compound	space group	case	functional	remark	result	expt.
SrAg3Se3	R-3	Au substituting for Ag, 1 in 12	GGA-PBEsol	-	energy of substitution 0.3 eV	-
Hf4InGaN2	P-6m2, no. 187	substitutional C on the N site, 1 in 8	r²SCAN	-	lattice parameter a 3.228 Å; c lattice constant 14.31 Å; average nearest-neighbor distance at the 6-coordinate dopant site 2.248 Å; relative variation of the volume per atom 0.552 %	-
BaAu2SnS4(010) surface	I222, no. 23	11.5 Å film	HISS	-	calculated smallest direct gap 2.805 eV	-
La6In2CN	Fm-3m	-	LAK	-	mean atomic volume 29 Å³/atom	-
Y2NiAl4Si2	C2/m	-	SG4	-	N(E) within ~0.4 eV of EF 0.335 states/eV per atom	-
TiSi2	C2/c	Pd substituting for Si (12-fold site), 1 in 20	SCAN+rVV10	doubtful: it includes the strain energy of another functional's geometry	energy of substitution 0.0 eV	-
Cs2LiBi	Cmcm, no. 63	substitutional Sn on the Bi site, 1 in 8	LDA	-	net magnetic moment of the simulation cell (spin only) 1 Bohr magnetons; max. atomic spin moment ms 0.556 Bohr magnetons	-
Cd2Zn2Se3Te	C2	Bi substituting for Te, 1 in 4	GGA-PBEsol	doubtful	net magnetic moment of the simulation cell (spin only) 0.214 Bohr magnetons; max. atomic spin moment ms 0.050 Bohr magnetons	-
wurtzite CdTe	P63mc	-	HSE06	-	mean atomic volume 35 Å³/atom	CdTe (F-43m): volume = 34.01 Å³/atom (diffraction)
Fe3As(10-10) surface	P6_3/mmc, no. 194	13.0 Å film	GGA-PBEsol	-	N(E) within ~0.2 eV of EF 0.873 states/eV per atom; near-EF spin polarization -8.99 %; max. atomic spin moment ms 2.514 Bohr magnetons	-
V3W2Mo3(100) surface	Immm, no. 71	4.6 Å film	vdW-DF3-opt2	-	work function φ 4.4 eV	-
BaMgZn2Ga2	P-3m1	(11-20) surface, 4.4 Å film	rev-vdW-DF2	-	N(E) within ~0.2 eV of EF 0.480 states/eV per atom	-
CrTiZrN3	I4mm, no. 107	-	PET-OMat-S (machine-learned potential)	-	G_VRH 123.9 GPa; Hill-averaged Young's modulus 314.1 GPa; elastic stiffness coefficient c11 404.6 GPa; elastic stiffness coefficient c12 147.4 GPa; elastic stiffness coefficient c13 123.9 GPa; elastic stiffness coefficient c33 424.8 GPa	-
Pt4In	Imma	-	GGA-PBEsol	without LO-TO splitting	highest phonon wavenumber at q = 0 (without LO–TO splitting) 199 cm⁻¹	-
YRh2B2C(100) surface	I4/mmm, no. 139	5.6 Å film	HSE06	doubtful	work function φ 4.2 eV	-
NiAg2Cu4(100) surface	I4mm, no. 107	5.5 Å film	LDA	doubtful: the cells may differ in a second way, such as a distortion that only some of them made, so their differences needn't come from the stated change	work function φ 4.6 eV	-